Simulation summary

MACE-MPA-0+D3(BJ) (machine-learned potential) predicts that LaYTa2O8 (C2) has a volume per atom of 13.1 Å³ per atom. GGA-PBE gives barium tin tetrafluoride (R-3m) a volume per atom of 19.1 Å³ per atom. PET-OMat-S (machine-learned potential) gives Ru2IrNi (P3m1) a volume per atom of 13.4 Å³ per atom. DFT-LDA predicts that LaY (P-6m2) has a volume per atom of 31.4 Å³ per atom. PBE+D3(BJ) predicts that Ga4TeSe3 (P3m1) (-0.75% uniaxial strain along [1-100]) has a volume per atom of 25.8 Å³ per atom. In experiments on GaPO4 (C2221) at ambient pressure, the volume is 13.89 Å³/atom (diffraction). PET-OMat-S (machine-learned potential) predicts that GaPO4 (P3121) (at 15 GPa) has a volume per atom of 10.6 Å³ per atom. GGA-PBEsol predicts that Co2PtNiSi4 (Pm) (uniaxial [010] strain of +1.2%) has a volume per atom of 12.4 Å³ per atom. DFT-LDA gives PSN (P4/mmm) a volume per atom of 13.1 Å³ per atom. GGA-PBEsol predicts that InBN2 (P3m1) has a volume per atom of 10.4 Å³ per atom. rigid-ion Morse (force field) gives GeSi2O6 (C2) (uniaxial [001] strain of -1.2%) a volume per atom of 13.6 Å³ per atom. PBE+D3 predicts that AgLiCl2 (R-3m) (uniaxial [0001] strain of -1%) has a volume per atom of 19.2 Å³ per atom. DFT-LDA gives GaAlP2 (R3m) a volume per atom of 19.9 Å³ per atom. DFT-LDA predicts that TaNbP2 (Pmm2) (uniaxial [100] strain of -0.5%) has a volume per atom of 15.4 Å³ per atom. PET-OMat-S (machine-learned potential) gives GeSnC (P3m1) a volume per atom of 19.1 Å³ per atom. rSCAN predicts that BaCaMg4Sb4 (P2/m) has a volume per atom of 30.6 Å³ per atom. MACE-MPA-0 (machine-learned potential) predicts that SrZr3O6 (R32) has a volume per atom of 13.6 Å³ per atom. rSCAN gives Ti2SnO6 (C2) a volume per atom of 17.7 Å³ per atom. GGA-PBEsol gives dicesium hexachloroiridate (Fm-3m) a volume per atom of 28.7 Å³ per atom. In experiments on TiO2 (P42/mnm), the volume is 10.38 Å³/atom (diffraction). PBE+U gives titanium(IV) oxide (P6222) a volume per atom of 21.0 Å³ per atom. GFN1-xTB (tight binding) gives Ti8CN3 (C222) a volume per atom of 12.4 Å³ per atom. MACE-MPA-0 (machine-learned potential) predicts that RhAuRuAl (Pmmm) (at 9 GPa) has a volume per atom of 14.4 Å³ per atom. As measured, unstrained Al2SiO5 (Pnma) has a volume of 10.37 Å³/atom (diffraction). MACE-MPA-0 (machine-learned potential) gives sillimanite (Al2SiO5) (+0.8% isotropic strain within the (100) plane) a volume per atom of 10.8 Å³ per atom. As measured, unstrained ZnWO4 (P2/c) has a volume of 11.03 Å³/atom (diffraction). MACE-MPA-0 (machine-learned potential) predicts that sanmartinite (zinc tungsten oxide) (+1% isotropic strain within the (001) plane) has a volume per atom of 11.7 Å³ per atom. GGA-PBEsol predicts that FeCoPtNi (Pmmm) (uniaxial [010] strain of -1%) has a volume per atom of 11.9 Å³ per atom. PET-OMat-S (machine-learned potential) gives CoNiCu2 (P3m1) a volume per atom of 11.3 Å³ per atom. In the lab, BaMg2Bi2 (P-3m1) shows a volume of 33.63 Å³/atom (diffraction). r²SCAN gives BaMg2Bi2 (P-3m1) a volume per atom of 34.2 Å³ per atom. As measured, unstrained SnO2 (P42/mnm) has a volume of 11.91 Å³/atom (diffraction). DFT-LDA gives rutile tin(IV) oxide (P42/mnm) (uniaxial [001] strain of +1%) a volume per atom of 12.2 Å³ per atom. In the lab, GaN (P63mc) shows a volume of 11.52 Å³/atom (diffraction). GGA-PBE predicts that gallium mononitride (P-6m2) has a volume per atom of 10.4 Å³ per atom. PET-OMat-S (machine-learned potential) predicts that RuPtCu2Al8 (C2) (remark: doubtful: it relaxed to a cell whose proportions differ from the given one's by over 8%) has a volume per atom of 15.5 Å³ per atom. As measured, GaP (F-43m) has a volume of 20.24 Å³/atom (diffraction). GFN1-xTB (tight binding) gives gallium monophosphide (Pa-3) a volume per atom of 21.0 Å³ per atom. PBE+D3(BJ) predicts that AgAu2N (P4/mmm) has a volume per atom of 19.5 Å³ per atom. GGA-PBE gives IrCo3 (P-6m2) a volume per atom of 12.1 Å³ per atom.